Computed values

compound	symmetry	system	functional	remark	result	measured
rock-salt magnesium selenide	-	-	GGA-PBEsol	-	cell volume per atom 20 A^3/atom	-
AlB2-type TiB2	P6/mmm	+1% biaxial strain in the (0001) plane	GGA-PBE	-	cell volume per atom 9 A^3/atom	unstrained TiB2 (P6/mmm): volume 8.59 Å³/atom (diffraction)
omega-phase hafnium	-	-	r²SCAN	doubtful	c-axis unscreened plasma energy 3.356 eV; ρλ product along [001] 19.54 10⁻¹⁶ Ω m²	-
ordered Cs$_{0.25}$Na$_{0.75}$I	Pm$\bar{3}$m, No. 221	-	LDA	-	bulk elastic modulus 17 GPa	-
aluminum (Al)	I4/mmm, No. 139	-	GGA-PBE	-	calculated band gap 0.0 eV	Al (phase not stated): band gap 0 eV (a metal, no gap)
villiaumite (sodium fluoride)	-	pressurized to 4.5 GPa	GW (G₀W₀@PBE)	-	calculated band gap 11.2 eV	NaF (Fm-3m) at ambient pressure: band gap 11.5 eV (approximate value)
TaMo	P4/mmm	3 + 3 superlattice	GGA-PBEsol	-	phonon contribution to the basal-plane electrical resistivity at 300 K 6.161 μΩ cm; ρ$_c$ (phonon-limited, 300 K) 9.862 μΩ cm; electron-phonon interaction constant lambda 0.321; electronic mean free path at T = 300 K 12.60 nm	-
NbCu2Ir	P4/mmm	on the lattice of NbRu2Ir	r²SCAN	-	N(E) within ~0.2 eV of E$_F$ 0.942 states/eV per atom; mean Fermi speed 3.414 10⁵ m/s; direction-averaged ω$_p$ 5.105 eV; in-plane Drude plasma frequency 5.661 eV; c-axis unscreened plasma energy 3.753 eV; ρ × λ (directional average) 7.981 10⁻¹⁶ Ω m²	-
CsCl-type CsBr	Pm-3m	at 2 GPa	r²SCAN+D3(BJ)	-	harmonic mean of the directional hole effective masses 1.010 m0	-
InBNP	P3m1, No. 156	-	PET-OMAD-S (machine-learned potential)	-	bulk elastic modulus 131 GPa	-
fluorite-type AuGa$_2$	-	-	MACE-MPA-0 (machine-learned potential)	-	bulk elastic modulus 67 GPa	-
TiAl$_2$B$_6$	R$\bar{3}$m, No. 166	-	r²SCAN	-	cell volume per atom 8 A^3/atom	-